Simulation summary

We ran GGA-PBE on ordered Zr0.5Ti0.5SiGe (space group P2, monoclinic) and found that its theoretical VBM–CBM gap is 0.00 eV.
When ordered Zn0.5Hg0.5B2CSi (space group Pm, monoclinic) is calculated with GGA-PBEsol, the ΔHf is 0.43 eV/atom.
We ran r2SCAN+D3(BJ)-ATM on a (0001)-oriented surface of karelianite (vanadium sesquioxide) (4.7 Å thick film) and found that its E_vac − EF is 3.30 eV. Experiment gives V2O3 (R-3c) a work function of 4.9 eV (average for clean surface).
When a B20 nickel monosilicide(001) slab (6.8 Å thick film) is calculated with GGA-PBE, the surface energy γ is 0.86 J/m^2.
We ran MACE-MPA-0 (machine-learned potential) on Ge1 Hf1 N4 Sn2 (space group Cm, monoclinic) and found that its bulk modulus B0 is 67 GPa.
When a neutral Na vacancy in Na2CdSn (space group P63/mmc) (32-atom cell, from the pure elements) is calculated with GGA-PBE (remark: doubtful: it includes the strain energy of another functional's geometry), the formation energy E_f is 0.43 eV.
When a neutral Ba vacancy in Ba2CuO2Se (space group P4/mmm) (24-atom cell) is calculated with GGA-PBE (remark: doubtful), the mean density of states in a window of roughly ±0.4 eV centred on EF is 0.521 states/eV per atom.
When Nb1 P1 S1 (space group C2/m, monoclinic) is calculated with PET-MAD-S 1.6 (machine-learned potential), the volume is 16.3 Å³ per atom. In the lab, Nb1 P1 S1 (Immm) shows a volume of 16.08 Å³/atom (diffraction).
When ordered YSc1.5In0.5N3 (space group C2/m, monoclinic) is calculated with vdW-DF-C09 (remark: doubtful: it includes the strain energy of another functional's geometry), the ΔHf is -1.92 eV/atom.
We ran r²SCAN on a Ge1 Si1 Ta1 Ti1(100) slab (space group Pmmn, orthorhombic) (7.2 Å thick film) (remark: doubtful: it includes the strain energy of another functional's geometry) and found that its surface energy γ is 1.86 J/m^2.
When Fe1 Mn1 Ni2 (space group P4/mmm, tetragonal) is calculated with GGA-PBE (remark: doubtful), the ΔHf is -0.02 eV/atom.
We ran GGA-PBE on the (11-20) surface of Zn3SSe2 (space group P3m1) (4.0 Å film) and found that its surface energy γ is 0.24 J/m^2.
When a tetragonal zirconia(100) slab (10.8 Å thick film) is calculated with r²SCAN (remark: doubtful: it includes the strain energy of another functional's geometry), the surface energy γ is 1.29 J/m^2. In experiments on ZrO2 (tetragonal, P42/nmc), the mean surface energy is 0.9 J/m² (nanostructure, surface enthalpy, nanocrystalline samples, area from XRD crystallite size, oxide melt solution calorimetry).
When HfTi2VO8 (space group Cmmm) is calculated with DFT-LDA, the cell parameter a is 6.483 Å, the unit cell dimension b is 6.504 Å and the unit cell dimension c is 5.932 Å.
We ran SevenNet-l3i5 (machine-learned potential) on a neutral vacant silicon site (site 6 of 7) in Ge1 Si7 Ta1 W3 (space group Cm, monoclinic) (36 atoms per supercell, pure elements as reference) and found that its formation energy E_f is 1.54 eV.
When a neutral vacant tellurium site in Cd4 Mg2 S5 Te1 (space group P3m1, trigonal) (48 atoms per supercell, pure elements as reference) is calculated with GGA-PBE, the formation energy E_f is 2.64 eV.